How well do first-principles methods describe C16H22N2O4S (P1)?

Volume: experiment: 9.77 Å³/atom (173 K, diffraction) | calculated: r2SCAN+rVV10 9.09 Å³/atom; rVV10 9.221 Å³/atom